DFT results

compound & symmetry & functional & remark & result & experiment \\
\hline
ThZr$_2$O$_6$ & P$\bar{1}$ & DFT-HSE06 & - & calculated E$_g$ (direct) 5.58 eV & - \\
Y$_7$H$_2$O$_7$F$_5$ & P$\bar{1}$ & DFT-HSE06 & - & calculated E$_g$ (direct) 5.18 eV & - \\
MgTa$_2$O$_6$ & P321 & DFT-HSE06 & - & calculated E$_g$ (direct) 5.14 eV; calculated SOC-corrected band gap 5.12 eV & MgTa2O6 (P42/mnm): band gap 4.28 eV (absorption edge in optical transmission) \\
SrNb$_2$O$_4$ & Pbcm & DFT-HSE06 & - & calculated E$_g$ (direct) 2.29 eV; calculated SOC-corrected band gap 1.94 eV & - \\
Dy$_4$InGa$_3$O$_{12}$ & Ia$\bar{3}$ & DFT-HSE06 & 4f levels left out & calculated E$_g$ (direct) 4.91 eV & - \\
tetragonal Tm$_2$Ge$_2$O$_7$ & - & DFT-HSE06 & 4f levels left out & calculated E$_g$ (direct) 5.80 eV & - \\
Ac$_2$AlP$_3$ & Pnma & DFT-HSE06 & - & calculated E$_g$ (direct) 0.42 eV & - \\
MoTeSe & P6$_3$mc & DFT-HSE06 & - & calculated E$_g$ (direct) 1.63 eV & - \\
Y14H3O14F11 & R3 & DFT-HSE06 & - & calculated E$_g$ (direct) 5.84 eV & - \\
CuAsF6 & C2/m & DFT-HSE06 & - & calculated E$_g$ (direct) 1.15 eV & - \\
NaCu$_5$S$_3$ & Cmcm & DFT-r2SCAN & - & calculated E$_g$ (direct) 0.95 eV & NaCu5S3 (P6322): optical gap 0.49 eV (hydrothermally synthesised, diffuse reflectance) \\
Li$_3$AlVS$_4$ & P2$_1$/m & DFT-HSE06 & - & calculated E$_g$ (direct) 3.39 eV & - \\
La$_2$Au$_2$Ti$_3$O$_{10}$ & Cmce & DFT-HSE06 & - & calculated E$_g$ (direct) 1.28 eV; calculated SOC-corrected band gap 1.09 eV; ρ 7.26 g cm⁻³; energy above the convex hull of competing phases 80 meV/atom & - \\
Cu$_2$ZnSnTeSe$_3$ & Cm & DFT-HSE06 & - & calculated E$_g$ (direct) 0.53 eV; calculated SOC-corrected band gap 0.44 eV & - \\
Lu$_3$CuSiS$_7$ & P6$_3$ & DFT-HSE06 & - & calculated E$_g$ (direct) 3.09 eV; calculated SOC-corrected band gap 3.07 eV & - \\
Li$_7$BiTe$_2$ & Immm & DFT-HSE06 & - & calculated E$_g$ (direct) 1.66 eV; calculated SOC-corrected band gap 1.40 eV & - \\
Ca15Mg6Sb4As2S12 & C2/m & DFT-HSE06 & - & calculated E$_g$ (direct) 2.38 eV; calculated SOC-corrected band gap 1.98 eV & - \\
CuZn$_2$ScO$_4$ & P$\bar{3}$m1 & DFT-HSE06 & - & calculated E$_g$ (direct) 3.52 eV & - \\
Lu$_3$CuGeS$_7$ & P6$_3$ & DFT-HSE06 & - & calculated E$_g$ (direct) 2.64 eV; calculated SOC-corrected band gap 2.63 eV & - \\
Y$_4$As$_2$S$_3$ & P$\bar{3}$m1 & DFT-HSE06 & - & calculated E$_g$ (direct) 2.12 eV; calculated SOC-corrected band gap 1.19 eV & - \\
K$_3$Y$_3$Sb$_4$ & I$\bar{4}$3d & DFT-HSE06 & - & calculated E$_g$ (direct) 1.44 eV; calculated SOC-corrected band gap 1.37 eV & - \\
Zn3N2 & Ia-3 & DFT-HSE06 & - & calculated E$_g$ (direct) 0.92 eV & Zn3N2 (cubic, Ia-3): band gap 1.23 eV (film) \\
BC18O2F15 & P-1 & DFT-HSE06 & - & calculated E$_g$ (direct) 4.83 eV & - \\
KLiSiAs$_2$ & Fddd & DFT-HSE06 & - & calculated E$_g$ (direct) 1.82 eV; calculated SOC-corrected band gap 1.73 eV & - \\